Simulation summary

* monoclinic Cd6S5Se (Cm): HSE06@PBE theoretical widest gap near the Fermi level 1.926 eV, theoretical gap between filled and empty levels 1.926 eV
* cubic TiO2 (titanium dioxide) (Fd-3m), gallium at the titanium position (Ga_Ti), 1 in 8: GGA-PBE theoretical widest gap near the Fermi level 3.361 eV, theoretical gap between filled and empty levels 0.000 eV [experiment: undoped TiO2 (phase not stated): band gap 3.0 eV (bulk)]
* rhombohedral SnSi13 (R3): LDA theoretical widest gap near the Fermi level 0.490 eV, theoretical gap between filled and empty levels 0.490 eV
* w-boron nitride (P63mc), phosphorus at the nitrogen position (P_N), 1 in 18: AM05 theoretical widest gap near the Fermi level 4.092 eV, theoretical gap between filled and empty levels 4.092 eV [experiment: undoped BN (hexagonal, P63/mmc): band gap 5.96 eV (indirect)]
* reidite (ZrSiO4) (I41/a), Hf substituting for Zr, 1 in 4: HSE06@PBE theoretical widest gap near the Fermi level 6.477 eV, theoretical gap between filled and empty levels 6.477 eV [experiment: undoped ZrSiO4 (body-centred tetragonal, I41/amd): band gap 6.5 eV (approximate)]
* Ruddlesden-Popper MnSr2O4: GGA-PBE theoretical widest gap near the Fermi level 0.623 eV, theoretical gap between filled and empty levels 0.623 eV
* rutile-type ZrO2 (P42/mnm), neutral O vacancy, 24-atom cell: GGA-PBEsol theoretical widest gap near the Fermi level 2.654 eV, theoretical gap between filled and empty levels 0.563 eV [experiment: undoped ZrO2 (monoclinic, P21/c): band gap 5.83 eV (direct)]
* Y2TaNbO8 (C2): PW91 theoretical widest gap near the Fermi level 3.675 eV, theoretical gap between filled and empty levels 3.675 eV
* rhombohedral ordered ZnGa1.5Al0.5O4 (R-3m), neutral oxygen vacancy defect (Vac_O) (next to 3 Ga and 1 Zn), 28-atom cell: HSE06@PBE theoretical widest gap near the Fermi level 2.397 eV, theoretical gap between filled and empty levels 2.397 eV
* orthorhombic Al2SiO5 (Cmcm): HSE06 theoretical widest gap near the Fermi level 7.556 eV, theoretical gap between filled and empty levels 7.556 eV [experiment: Al2SiO5 (Pnma): band gap 9.1 eV (single crystal, XPS valence edge plus core-level electron energy loss onset)]
* MgZn4S4Se (Cm), neutral S vacancy (site 4 of 4), 30-atom cell: GGA-PBEsol theoretical widest gap near the Fermi level 1.463 eV, theoretical gap between filled and empty levels 1.463 eV
* orthorhombic Cr3LiO8 (Pnnm), beryllium at the lithium position (Be_Li), 1 in 4: HSE03 (remark: not the ground state) theoretical widest gap near the Fermi level 1.446 eV, theoretical gap between filled and empty levels 0.031 eV, net spin moment of the cell 13 μB, largest spin moment on one atom 2.380 μB
* Zn2SiGeAs4 (I-4), neutral Zn vacancy (site 1 of 2), 40-atom cell: GGA-PBE theoretical widest gap near the Fermi level 0.508 eV, theoretical gap between filled and empty levels 0.000 eV
* CdH2O2, fluorine at the oxygen position (F_O) in a sheet, 1 in 14: r²SCAN (remark: doubtful: the moment doesn't fit the electron count, so bands are partly filled on this k-mesh) theoretical widest gap near the Fermi level 2.595 eV, theoretical gap between filled and empty levels 0.000 eV
* MgI2 (magnesium iodide), neutral magnesium-on-iodine antisite defect (Mg_I) in a sheet, 36-atom cell: LDA (remark: doubtful: a missing or small moment may come from starting with too little spin, or none) theoretical widest gap near the Fermi level 2.207 eV, theoretical gap between filled and empty levels 0.000 eV
* Pb2HfTiO6 (Cm), neutral Pb vacancy, 30-atom cell: HSE06 theoretical widest gap near the Fermi level 2.503 eV, theoretical gap between filled and empty levels 1.198 eV
* ScAlN2 (R3m), neutral Al vacancy, 28-atom cell: HSEsol (remark: doubtful) theoretical widest gap near the Fermi level 1.609 eV
* MgCd2Zn3O6 (Cm), neutral Cd vacancy (site 1 of 2), 36-atom cell: PBE+D3(BJ) theoretical widest gap near the Fermi level 0.712 eV, theoretical gap between filled and empty levels 0.000 eV
* monoclinic ordered Hf0.5Zr0.5S2 (C2/m), bismuth at the zirconium position (Bi_Zr), 25% Bi: HSE06 (remark: doubtful: the moment doesn't fit the electron count, so bands are partly filled on this k-mesh) theoretical widest gap near the Fermi level 1.141 eV, theoretical gap between filled and empty levels 0.000 eV, net spin moment of the cell 0.500 μB, largest spin moment on one atom 0.058 μB
* monoclinic HfO2 (P21/c), Zr substituting for Hf, 1 in 8: SCAN theoretical widest gap near the Fermi level 4.425 eV, theoretical gap between filled and empty levels 4.425 eV [experiment: undoped HfO2 (monoclinic, P21/c): band gap 6.0 eV (approximate)]
* orthorhombic ordered Rb0.5Li0.5TaO3 (Pmm2), fluorine at the oxygen position (F_O) (next to 2 Ta), 8.33% F: AM05 theoretical widest gap near the Fermi level 2.080 eV, theoretical gap between filled and empty levels 0.000 eV
* monoclinic InSc2N3 (C2/m): r²SCAN theoretical widest gap near the Fermi level 1.375 eV, theoretical gap between filled and empty levels 1.375 eV
* GaAl3N4 (Cm), under +2.4% of biaxial strain in the (001) plane ({10-11} on the underlying hexagonal axes): RPBE theoretical widest gap near the Fermi level 3.152 eV, theoretical gap between filled and empty levels 3.152 eV [experiment: Al0.75Ga0.25N (alloy, wurtzite, P63mc): band gap 5.25 eV (film, 300 K, deep-UV photoluminescence)]
* tetragonal CSiO4 (I41md), phosphorus at the oxygen position (P_O) (1-fold site), 1 in 16: r²SCAN theoretical widest gap near the Fermi level 1.719 eV, theoretical gap between filled and empty levels 0.222 eV
* orthorhombic ordered Hf0.5Zr0.5O2 (Cmmm), silicon at the hafnium position (Si_Hf), 1 in 4: LAK theoretical widest gap near the Fermi level 3.667 eV, theoretical gap between filled and empty levels 3.667 eV
* trigonal ordered W0.25Mo0.75SSe (P3m1), neutral selenium vacancy defect (Vac_Se) (site 1 of 4), 36-atom cell: PBE+D3(BJ) theoretical widest gap near the Fermi level 0.380 eV, theoretical gap between filled and empty levels 0.380 eV
* hexagonal ordered W0.5Mo0.5SeTe (P-6m2): GGA-PBE theoretical widest gap near the Fermi level 0.435 eV, theoretical gap between filled and empty levels 0.435 eV
* MgCd3ZnTe5 (Cm), neutral Te interstitial, 30-atom cell: HSE06@PBE theoretical widest gap near the Fermi level 1.866 eV, theoretical gap between filled and empty levels 1.866 eV
* monoclinic ordered Sn0.25Ge0.5Si0.25O2 (C2/m), neutral oxygen vacancy defect (Vac_O) (next to 2 Ge and 1 Sn), 36-atom cell: r²SCAN theoretical widest gap near the Fermi level 2.917 eV, theoretical gap between filled and empty levels 2.917 eV
* La3ScO6 (Amm2), F substituting for O (next to 5 La, 2 O and 1 Sc), 16.7% F: B3LYP theoretical widest gap near the Fermi level 4.166 eV, theoretical gap between filled and empty levels 0.000 eV, net spin moment of the cell 1 μB, largest spin moment on one atom 0.110 μB
* trigonal ordered Al0.5Ga0.5N (P3m1), zinc at the gallium position (Zn_Ga), 1 in 9: LDA theoretical widest gap near the Fermi level 2.849 eV, theoretical gap between filled and empty levels 0.000 eV
* monoclinic ordered Ge0.75Si0.25O2 (P2/m), nitrogen at the oxygen position (N_O) (site 3 of 4), 12.5% N: LDA (remark: doubtful) theoretical widest gap near the Fermi level 0.698 eV